Simulation summary

Formula  Symmetry  System  measured  Method  Remark  Result
ordered Ta$_{0.125}$Nb$_{0.875}$N  Pmm2  -  -  PBEsol  -  D(E) averaged from about 0.4 eV below to about 0.4 eV above E$_F$ 0.205 states/eV per atom
orthorhombic tridymite (SiO$_2$)  C222$_1$  -  a = 5.034, b = 8.755, c = 8.212 Å (diffraction, on the paper's own axes), density 2.26 g/cm³ (α-tridymite, natural mineral)  PBE  -  unit-cell parameter a 5.044 Å; unit cell dimension b 8.923 Å; unit-cell parameter c 8.378 Å; density ρ 2.117 g/cm^3; mean nearest-neighbour distance 1.620 Å; minimum interatomic distance 1.616 Å
AlGa$_2$As$_3$  Imm2  -  -  LDA  -  cell volume per atom 22.3 Å³ per atom
HfCo$_2$Si$_2$  I4/mmm  V$_{Si}$[0] defect, 25-atom cell, μ$_i$ = μ$_i$(pure element)  -  PBEsol  -  defect formation energy 3.56 eV
PbAg$_2$O$_2$  C2/c  N$_{O}$ defect, doped with 25% nitrogen  -  PW91  doubtful: the moment doesn't fit the electron count, so bands are partly filled on this k-mesh  computed max. energy gap near E$_F$ 0.922 eV; computed electronic gap between occupied and empty levels 0.000 eV
Al$_4$Ba  I4/mmm  Si$_{Al}$ defect (5-fold site), 1 out of 20  -  r²SCAN  -  unit-cell parameter a 4.569 Å; unit-cell parameter c 11.18 Å; mean distance between the dopant and its 5 nearest neighbours 2.640 Å; lattice volume change on a per-atom basis -0.897 %
Al$_3$Cu$_2$  P$\bar{3}$m1  -  -  LDA  doubtful: it includes the strain energy of another functional's geometry  enthalpy of formation -0.18 eV atom⁻¹
Y$_2$GeI$_2$  R$\bar{3}$m  free-standing 2D crystal, 3-layer  -  r²SCAN0  -  computed bandgap 1.36 eV